Computed values

With r²SCAN+D3(BJ), we obtain for AgSbS16F6 (C2/c) (pressurized to 2 GPa) a longest distance from Sb to its first shell of neighbours of 1.900 Å and a change in volume of -9.667 %.
Calculations on TiAg2S2Te (Cmc2_1) with r²SCAN yield a volume of 25.4 Å³/atom.
With MS2, we obtain for Nb6C5P (P-31m) (remark: doubtful: it includes the strain energy of another functional's geometry) a formation energy of -0.40 eV/atom.
Calculations on HfTi3Se8 (C2/m) (-0.75% biaxial strain in the (001) plane) with GFN1-xTB (tight binding) (remark: doubtful: it relaxed to a cell whose proportions differ from the given one's by over 8%) yield a calculated band gap of 0.00 eV.
Calculations on Al5GaPBi2Sb3 (Cm) with LAK yield a calculated smallest direct gap of 0.675 eV.
With r²SCAN, we obtain for MnAl2 (P4/mmm) (remark: doubtful) a formation energy of -0.16 eV/atom.
Calculations on MgZnNa4Si2Se8 (Amm2) (at 2 GPa) with r²SCAN yield a calculated band gap of 1.78 eV.
Calculations on Sn4Au2Pd (R-3m) (constrained to the PdCu2Sn4 lattice) with GGA-PBEsol yield a density of states within about 0.2 eV of the Fermi level of 0.373 states/eV per atom.
Calculations on NbSeSH (R3m) with r²SCAN+D3(BJ) yield a hole mass (harmonic mean over directions) of 0.877 m_e.
With r²SCAN, we obtain for Y5P4Sb (R-3m) a formation energy of -1.77 eV/atom.
With PET-OMat-S (machine-learned potential), we obtain for Ni3Pd2Co2 (C2/m) a shear modulus (Hill average) of 73.69 GPa, a Young's modulus (Hill average) of 193.1 GPa, a Poisson's ratio (Hill average) of 0.310, a longitudinal speed of sound in a polycrystal of 5.217 km/s, a transverse speed of sound in a polycrystal of 2.736 km/s and an elastic Debye temperature of 395.6 K.
Calculations on C5H5FAtN (P2_1/m) with HSE06+D3 yield a volume of 14.5 Å³/atom.
Calculations on SnPbSTe (I-4m2) with PET-OMat-S (machine-learned potential) yield a lowest optical phonon at the zone centre (negative if imaginary) of -107.8 cm⁻¹.
Calculations on NiSeO3 (Pnma) with r²SCAN (remark: not the ground state) yield a hole mass (harmonic mean over directions) of 1.892 m_e and a largest spin moment on one atom of 1.704 μB. Experimentally, it has an ordered moment of 2.11 μB (for Ni, 2.3 K, neutron powder diffraction).
Calculations on nickeline (NiAs) (P6_3/mmc) ((0001) in-plane biaxial strain of +2.25%) with r²SCAN (remark: without LO-TO splitting) yield a highest zone-center phonon of 301 cm-1.
Calculations on CoCuP2O7 (C2) (pressurized to 16 GPa) with r²SCAN yield a largest spin moment on one atom of 2.760 μB.
With GW (G₀W₀@PBE), we obtain for Zn3Cd4MgS8 (P3m1) a calculated smallest direct gap of 2.166 eV.
Calculations on GaZnCuIr (I-4m2) with r²SCAN+rVV10 yield a density of states within about 0.2 eV of the Fermi level of 0.294 states/eV per atom and a mean Fermi velocity of 7.586 10⁵ m/s.
With r²SCAN, we obtain for Ga2Ni4FeMn (P4/mmm) (+2% [001] uniaxial strain) a magnetic moment of 1.11 μB/atom.
Calculations on Cu2NiAl3 (P4/mmm) (on the lattice of Ru2NiAl3) with HSE yield a density of states within about 0.2 eV of the Fermi level of 0.154 states/eV per atom.
Calculations on InCuPdZr (P4/nmm) with r²SCAN yield a volume of 17.1 Å³/atom.
With PBEsol+SOC, we obtain for Pb2NaRbP2 (P3m1) a calculated smallest direct gap of 0.467 eV.
Calculations on BiGaIr2Nb2 (I-42d) with HSE yield a calculated smallest direct gap of 1.103 eV, a shear modulus (Hill average) of 75.07 GPa, a Young's modulus (Hill average) of 198.4 GPa, an elastic constant C11 of 274.7 GPa, an elastic constant C12 of 143.4 GPa and an elastic constant C13 of 140.2 GPa.
Calculations on CrV2WN4 (Cmmm) with MACE-MPA-0 (machine-learned potential) (remark: without LO-TO splitting) yield a highest zone-center phonon of 560 cm-1.